First-principles data

crystal, space group, system, theory, remark, result, experimental value
WTiV₂O₈, C2/m, under uniaxial strain of +3% in the [100] direction, PET-OMat-S (machine-learned potential), -, volume per atom 11 Å^3/atom, -
half-Heusler HfNiSi, -, -, PW91, -, "second-order elastic constant C44 91.85 GPa; ν_VRH 0.262; speed of sound (longitudinal, polycrystalline) 5.544 km s⁻¹; polycrystalline transverse sound velocity 3.147 km s⁻¹; elastic Debye temperature θ_D 411.6 K", -
Rh3Te8, R-3, -2.25% uniaxial strain along [1-100], r2SCAN meta-GGA, -, computed band gap 0.0 eV, -
LiPd₂FeO₄, C2/m, +1% (010) biaxial strain, DFT (PBE), -, a-axis lattice constant 12.16 angstrom; b 2.799 angstrom; lattice parameter c 5.106 angstrom; ρ_calc 6.532 g/cc; mean nearest-neighbour (NN) spacing 1.915 angstrom; shortest O–X distance (X in the first shell) 1.858 angstrom, -
LiInOTe, Pmm2, "-2.25% (001) biaxial strain, out-of-plane dimension fixed", r2SCAN meta-GGA, doubtful: it relaxed to a cell whose proportions differ from the given one's by over 8%, average DOS within approximately ±0.2 eV of the Fermi level 0.186 states/eV per atom; average Fermi velocity 4.342 10⁵ m/s; E_strain 8.367 meV per atom; mean in-plane stress (negative in compression) -2.956 GPa, -
VS₂, -, "isolated sheet, in the unit cell of NbS₂", DFT (PBE), -, largest local magnetic moment (spin contribution) 0.970 Bohr magnetons, -
TiSiO4, F-43m, -, DFT (PBE), doubtful, directionally averaged hole effective mass (harmonic mean) 1.666 m_e, -
Sc3Ga2N5, C2/m, -2.25% biaxial strain in the (100) plane, PET-OMAD-S+D3(BJ) (machine-learned potential), -, volume per atom 10 Å^3/atom, -
In₂SbF, P4/nmm, in the unit cell of In₂AsF, DFT (PBEsol), -, computed band gap 0.0 eV, -
AuLi₅Cl₆, R3, -, DFT-LDA, -, m_e* 0.51 m_e, -
Ge-I, -, -, DFT (PBE), without LO-TO splitting, top zone-centre optical mode 273 1/cm, highest zone-centre phonon 301 cm⁻¹ (Raman spectroscopy)
filled skutterudite GdRu₄P₁₂, -, -, PBE+U, -, largest local magnetic moment (spin contribution) 6.880 Bohr magnetons, -